SevenNet-0 (machine-learned potential) gives MAX-phase Zr2GaC (remark: without LO-TO splitting) a top optical phonon of 494 cm⁻¹. BLYP predicts that AuPbAsO4 (No. 2) has a calculated band gap of 1.50 eV. r²SCAN+D3(BJ) gives BiSbSeTe2 (P2/m) a volume of 32.0 Å³ per atom. Measurements on RuSi (phase not stated) find a formation enthalpy of -84.098 kJ/mol. DFT-PBEsol predicts that RuSi (ruthenium monosilicide) (No. 62) has an energy of formation of -0.61 eV per atom. r²SCAN+SOC gives TiWMo2Si8 (Pmmm) a density of states within about 0.4 eV of the Fermi level of 0.230 states/eV per atom. rVV10 predicts that HfSnPtS6 (No. 149) has a hole mass (harmonic mean over directions) of 0.738 m_e, an elastic constant C11 of 72.83 GPa, an elastic constant C12 of 74.11 GPa, an elastic constant C13 of 16.27 GPa, an elastic constant C33 of 32.55 GPa and an elastic constant C44 of 5.63 GPa. DFT-HSE06 gives Y4PAsBi2 (No. 10) (same cell size and shape as Sc4PAsBi2) a density of states within about 0.2 eV of the Fermi level of 0.129 states/eV per atom. DFT-PBEsol predicts that Sc3InBN5 (No. 44) has an energy of formation of -0.83 eV per atom. DFT-r2SCAN predicts that InMoO4F (No. 12) (uniaxially strained by +1.5% along [001]) has a mean electronic relative permittivity of 2.900 and a long-wavelength refractive index (mean over directions) of 1.703. DFT-HSE06 predicts that Hf2S (P63/mmc) (+2.4% uniaxial strain along [11-20]) has a volume of 19.6 Å³ per atom. When unstrained Sr2VO4 (tetragonal K2NiF4-type, I4/mmm) is measured, the highest zone-centre phonon is 612 cm⁻¹ (ceramic, 13 K, infrared reflectivity). MACE-MPA-0 (machine-learned potential) predicts that alpha-Sr2VO4 (I4/mmm) (+2.4% biaxial strain in the (100) plane) (remark: without LO-TO splitting) has a top optical phonon of 485 cm⁻¹. BEEF-vdW predicts that Ti2NbMoN2 (No. 99) has a density of states within about 0.4 eV of the Fermi level of 0.572 states/eV per atom. DFT-r2SCAN gives Pb3Zn2S5 (No. 12) a hole mass (harmonic mean over directions) of 0.347 m_e. DFT-PBEsol predicts that TiCu2Zn (No. 216) has a density of states within about 0.2 eV of the Fermi level of 0.423 states/eV per atom, a mean Fermi velocity of 3.857 10⁵ m/s, a shear modulus (Hill average) of 52.71 GPa, a Young's modulus (Hill average) of 141.3 GPa, an elastic constant C11 of 170.0 GPa and an elastic constant C12 of 135.9 GPa. DFT-PBEsol predicts that LaHfAs2 (R-3m) has a volume of 23.1 Å³ per atom. DFT-PBEsol gives Ba2Sb (No. 225) a bulk modulus of 27 GPa.